Calculated properties

At the PBEsol level, Cu3SbSe4 (I-42m) (+2% uniaxial strain along [001], other dimensions held) shows a density of states within about 0.2 eV of the Fermi energy of 0.352 states/eV per atom, an E$_{strain}$ of 1.665 meV/atom and a uniaxial normal stress (compression negative) of 1.695 GPa.
According to AK13, BaSrCa$_{2}$As$_{2}$O (I4mm) has a conduction-band effective mass of 0.38 m0.
At the PBEsol level, MgMn$_{4}$Ga$_{3}$ (R$\bar{3}$m) shows a net spin moment of 1.08 μB per atom.
According to vdW-DF-C09, Sc$_{5}$IrIn$_{4}$ (P4/mmm) (-0.5% (001) biaxial strain) has a density of states within about 0.2 eV of the Fermi energy of 0.854 states/eV per atom.
According to optB88-vdW, MoCu (R$\bar{3}$m) has a density of states within about 0.2 eV of the Fermi energy of 0.735 states/eV per atom and a mean carrier speed at the Fermi energy of 5.917 10⁵ m/s.
According to PBEsol, TaPd (P4/nmm) (-1.5% (001) biaxial strain) has a density of states within about 0.2 eV of the Fermi energy of 0.536 states/eV per atom, a mean carrier speed at the Fermi energy of 4.567 10⁵ m/s, an E$_{strain}$ of 7.790 meV/atom and a ⟨σ$_{∥}$⟩ (tension positive) of -4.796 GPa.
According to PET-OMat-S (machine-learned potential), La$_{5}$BiSe$_{4}$ (I4/m) has a min. optical phonon freq. at Γ (imag. as negative) of 49.06 cm-1.
According to PBEsol, Sn2FeTe2F2 (P-4m2) has a density of states within about 0.4 eV of the Fermi energy of 0.505 states/eV per atom and a maximum local spin moment of 2.568 μB.
According to HSE06, Ba$_{2}$PdAu$_{3}$Ga$_{4}$ (P$\bar{4}$m2) (remark: without LO-TO splitting) has a highest phonon wavenumber at q = 0 (without LO–TO splitting) of 180 cm-1.
According to PBEsol, MnPdP (P4/nmm) has a net spin moment of 0.72 μB per atom.
At the HSE06 level, Hf3Ti2In3 (Immm) shows an E$_{form}$ of -0.18 eV atom⁻¹.
At the HSE06 level, Ag$_{3}$P$_{11}$ (Cm) (-3% (001) biaxial strain) shows a calculated energy band gap of 1.39 eV.
At the r2SCAN level, Pd$_{3}$Ni$_{2}$GeSi$_{4}$ (Amm2) shows an E$_{form}$ of -0.24 eV atom⁻¹.
At the PET-MAD-S 1.6 (machine-learned potential) level, YScAu$_{2}$Pb$_{2}$ (P3m1) shows an E$_{form}$ of -0.64 eV atom⁻¹.
At the WC level, Pt$_{10}$InPb (Pmmm) shows a density of states within about 0.4 eV of the Fermi energy of 0.864 states/eV per atom.
According to PET-OMAD-S (machine-learned potential), cubic bismuth stannate (-2% (110) biaxial strain) has a mean atomic volume of 13.3 A^3/atom.
At the GFN1-xTB (tight binding) level, MoSe$_{2}$ (molybdenum diselenide) (P$\bar{6}$m2) (at 1 gigapascals) (remark: doubtful: it relaxed to a cell whose proportions differ from the given one's by over 8%) shows a directionally averaged hole effective mass (harmonic mean) of 1.523 m0. Experimentally, MoSe2 (phase not stated) has a hole mass of 0.67 m_e (monolayer, spin-resolved, lighter of two spin-split valence bands).
According to r2SCAN+D3(BJ), CsRbCa$_{2}$Sb$_{2}$ (P4mm) (cell parameters taken from CsRbCa$_{2}$Bi$_{2}$) has a conduction-band effective mass of 0.25 m0.
At the r2SCAN level, PbCd$_{2}$S$_{3}$ (C2/c) shows a mean atomic volume of 22.4 A^3/atom.
At the N12 level, PdPt$_{2}$NiGe$_{2}$ (P3m1) (at 1.5 gigapascals) shows a density of states within about 0.2 eV of the Fermi energy of 0.423 states/eV per atom.
According to r2SCAN, Ta$_{2}$O$_{5}$ (tantalum pentoxide) (C2/m) (+2.4% [100] uniaxial strain) has a largest Ta–ligand distance in the first coordination shell of 2.085 Å and an average strain perpendicular to the loading direction of 0.030 %.
According to PET-OMat-S (machine-learned potential), Ag$_{2}$HfS$_{2}$Se (C2/m) (+1% [010] uniaxial strain) has an E$_{strain}$ of 0.429 meV/atom and a uniaxial normal stress (compression negative) of 0.566 GPa.
At the PET-OMat-S+D3(BJ) (machine-learned potential) level, ordered Hf$_{0.25}$Zr$_{0.75}$S$_{2}$ (C2/m) (under +5.4% shear between [010] and [100]) shows an E$_{strain}$ of 3.543 meV/atom and a stress in shear of 0.921 GPa.
According to r2SCAN+rVV10, TaSn$_{2}$PtS$_{8}$ (P2/m) (+1% (001) biaxial strain) has an E$_{strain}$ of 2.186 meV/atom and a ⟨σ$_{∥}$⟩ (tension positive) of 1.605 GPa.
At the r2SCAN+D3(BJ) level, AsS$_{2}$ (R$\bar{3}$m) shows a mean atomic volume of 20.2 A^3/atom.
At the AM05 level, LuFeNO (P4/mmm) (all spins aligned parallel) shows a net spin moment of 0.96 μB per atom.
According to evGW0@r2SCAN, vacancy-ordered double perovskite cesium hexachloroplatinate (+1.6% uniaxial deformation along [110], cell otherwise fixed) has a calculated energy band gap of 5.09 eV. When unstrained Cs2PtCl6 (Fm-3m) is measured, the optical gap is 2.16 eV (powder).
At the PBEsol level, ordered Zr$_{0.75}$Hf$_{0.25}$O$_{2}$ (Pmm2) shows a conduction-band effective mass of 0.79 m0.
At the HSE12s level, L10 NiFe (P4/mmm) (under +6.75% shear between [001] and [110]) shows a net spin moment of 2.00 μB per atom. In experiments on unstrained Fe0.5Ni0.5 (alloy, Fm-3m), the saturation moment per atom is 1.65 μB (magnetisation).
According to MACE-MPA-0 (machine-learned potential), LaScO2Se (Cmcm) (remark: without LO-TO splitting) has a highest phonon wavenumber at q = 0 (without LO–TO splitting) of 600 cm-1.
At the r2SCAN level, Ti$_{2}$NiZn$_{5}$ (I4/mmm) (-0.5% (110) biaxial strain) shows an a-axis lattice constant of 3.877 Å, a c-axis length of 14.71 Å, a calculated density of 7.230 g/cm3, an average nearest-neighbour interatomic distance of 2.606 Å, a shortest bond length from Zn to its first coordination sphere of 2.572 Å and a largest Zn–ligand distance in the first coordination shell of 2.848 Å.
At the PBEsol level, Ti$_{3}$Sb (Pm$\bar{3}$n) (-1.6% (001) biaxial strain) shows a density of states within about 0.2 eV of the Fermi energy of 1.620 states/eV per atom, an E$_{strain}$ of 8.529 meV/atom and a ⟨σ$_{∥}$⟩ (tension positive) of -4.379 GPa.